Computed values

| Compound | Symmetry | Case | Functional | Remark | Result | experiment |
|---|---|---|---|---|---|---|
| Mg6HfO8 (magnesium hafnium oxide) | Fm-3m | - | HSE06+BSE | - | ground-state direct-exciton binding energy 1.088 eV; spectral position of the lowest-energy bright exciton 5.257 eV; real part of the complex refractive index at 589 nm with excitonic effects 1.829 | - |
| Cs2AlBr5 (cesium aluminum bromide) | P4/mmm | - | HSE06+BSE | - | ground-state direct-exciton binding energy 1.115 eV; real part of the complex refractive index at 589 nm with excitonic effects 1.848 | - |
| La2TaNbO8 (lanthanum tantalum niobium oxide) | Cm | - | G0W0+BSE | doubtful | ground-state direct-exciton binding energy 0.506 eV; spectral position of the lowest-energy bright exciton 4.235 eV; real part of the complex refractive index at 589 nm with excitonic effects 2.293 | - |
| Li2HfBr6 (lithium hafnium bromide) | P-31m | - | HSE06+BSE | - | ground-state direct-exciton binding energy 1.496 eV; spectral position of the lowest-energy bright exciton 3.283 eV; real part of the complex refractive index at 589 nm with excitonic effects 2.095 | - |
| BaGeAs2O8 | C2/m | - | G0W0+BSE | - | ground-state direct-exciton binding energy 0.757 eV; spectral position of the lowest-energy bright exciton 5.801 eV; real part of the complex refractive index at 589 nm with excitonic effects 1.773 | - |
| ScGaAl2N4 (scandium gallium aluminum nitride) | P3m1 | under uniaxial strain of -0.5% in the [0001] direction | HSE06+BSE | - | ground-state direct-exciton binding energy 0.356 eV; spectral position of the lowest-energy bright exciton 3.982 eV; real part of the complex refractive index at 589 nm with excitonic effects 2.414 | - |
| lutetium tantalate | Cmcm | - | HSE06+BSE | doubtful | ground-state direct-exciton binding energy 0.737 eV; spectral position of the lowest-energy bright exciton 5.333 eV; real part of the complex refractive index at 589 nm with excitonic effects 1.964 | - |
| La2NbAsO8 | I-4m2 | -1% biaxial strain in the (100) plane | G0W0+BSE | doubtful | ground-state direct-exciton binding energy 1.037 eV; spectral position of the lowest-energy bright exciton 6.258 eV; real part of the complex refractive index at 589 nm with excitonic effects 1.898 | - |
| beta-cristobalite-type germanium dioxide | I-42d | - | HSE06+BSE | - | ground-state direct-exciton binding energy 1.328 eV; spectral position of the lowest-energy bright exciton 4.682 eV; real part of the complex refractive index at 589 nm with excitonic effects 1.686 | GeO2 (quartz, P3121): refractive index = 1.735 |
| scheelite-type calcium molybdate | - | (001) in-plane biaxial strain of +2% | HSE06+BSE | - | ground-state direct-exciton binding energy 1.421 eV; spectral position of the lowest-energy bright exciton 3.798 eV; real part of the complex refractive index at 589 nm with excitonic effects 2.095 | unstrained CaMoO4 (powellite, I41/a): refractive index = 1.97 (at 589 nm, anisotropic crystal) |
| lanthanum scandate | R-3 | - | HSE06+BSE | doubtful | ground-state direct-exciton binding energy 0.605 eV; spectral position of the lowest-energy bright exciton 5.142 eV; real part of the complex refractive index at 589 nm with excitonic effects 2.163 | LaScO3 (Pnma): refractive index = 2.15 (film, ellipsometry at 400 nm) |
| sodium aurate | C2/m | - | HSE06+BSE | - | ground-state direct-exciton binding energy 1.630 eV | - |